Al1 Ga3 S2 Se1 Te1 (#1), ordered P1 structure with 0% unlike-atom pairs by rev-vdW-DF2 (remark: doubtful: it relaxed to a cell whose proportions differ from the given one's by over 8%) → relative energy E_rel (reference: Cm ordering) 29.79 meV atom⁻¹
Nb5Si3 (I4/mcm), -1.5% uniaxial strain along [100] by r²SCAN → mean atomic volume 16.0 Å3/atom [lab value: unstrained Nb5Si3 (I4/mcm): volume 16.03 Å³/atom (diffraction)]
Au1 Lu1 Pd3 (#1), ordered P1 structure with 39% unlike-atom pairs by PET-OMAD-S (machine-learned potential) → mean atomic volume 16.7 Å3/atom
Ba1 In4 O8 Sr1 (#162) by PBEsol (remark: without LO-TO splitting) → highest phonon wavenumber at q = 0 (without LO–TO splitting) 772 cm-1
Fe4 Pd1 Pt3 (#12) by PBEsol → calculated energy band gap 0.00 eV
Na6 O7 Si2 (#12) by r2SCAN+rVV10 (remark: doubtful: it includes the strain energy of another functional's geometry) → heat of formation -2.33 eV/atom [lab value: Na6 O7 Si2 (phase not stated): formation enthalpy -3632 kJ/mol (298 K)]
Hg3 Mg3 S1 Se5 (#156) by PET-MAD-S 1.6 (machine-learned potential) → lowest Γ-point phonon frequency excluding acoustic modes (imaginary reported as negative) 20.73 cm-1
Cl1 Cu1 La1 O7 Sb2 (#123), under 3 GPa by HSE06 → maximum local spin moment 0.783 μB
In2 Se1 Te1 (#156), ordered P3m1 structure with 17% unlike-atom pairs by PET-MAD-S 1.6+D3(BJ) (machine-learned potential) → mean atomic volume 32.1 Å3/atom
Pt1 Se6 Sn1 Zr1 (#146), under 1 GPa by HSEsol → calculated energy band gap 1.03 eV
CdHgO2 (P4/nmm) by PBEsol → near-Fermi-level density of states (DOS, window half-width ≈ 0.2 eV) 0.132 states/eV per atom
Au2 Ga1 La1 O4 (#12) by r²SCAN (remark: doubtful) → directionally averaged hole effective mass (harmonic mean) 0.656 m0
As1 Br1 C1 (#160), -0.5% equibiaxial strain in (0001) by TASK → conduction-band effective mass 2.64 m0
Pd6SbTe2 (I4mm), at 10 GPa by PBEsol → near-Fermi-level density of states (DOS, window half-width ≈ 0.2 eV) 0.597 states/eV per atom
O6 Pb1 Sn2 Sr1 (#125) by r²SCAN → directionally averaged hole effective mass (harmonic mean) 1.360 m0, relative energy E_rel (reference: I4̄2m ordering) 0.993 meV atom⁻¹
C3S8 (P-1) by HSE06+D3(BJ) → calculated energy band gap 2.21 eV
Br6 In1 Ti1 (#148) by SevenNet-l3i5 (machine-learned potential) → lowest Γ-point phonon frequency excluding acoustic modes (imaginary reported as negative) 43.06 cm-1
MoP2 (Cmc21) by MS1 → mean atomic volume 14.6 Å3/atom
Al3 Ga4 N7 (#160) by PBEsol → directionally averaged hole effective mass (harmonic mean) 0.760 m0
Al1 Co6 Ga1 Si4 (#191) by PBEsol+SOC (remark: doubtful) → magnetic moment 0.08 μB per atom
Eu1 In3 Pd3 (#59) by PBE+U → a 4.562 Å, b-axis length 7.639 Å, c-axis lattice parameter 8.929 Å
Nb1 S2 Se2 W1 (#6) by r2SCAN+D3(BJ) → near-Fermi-level density of states (DOS, window half-width ≈ 0.4 eV) 0.348 states/eV per atom
F6 Hf1 Na2 (#162) by PET-MAD-S 1.6 (machine-learned potential) → mean atomic volume 13.6 Å3/atom
Cl2 Cr1 O2 Tl1 (#25), opposite spins on successive (010) layers by HSE06 → maximum local spin moment 2.654 μB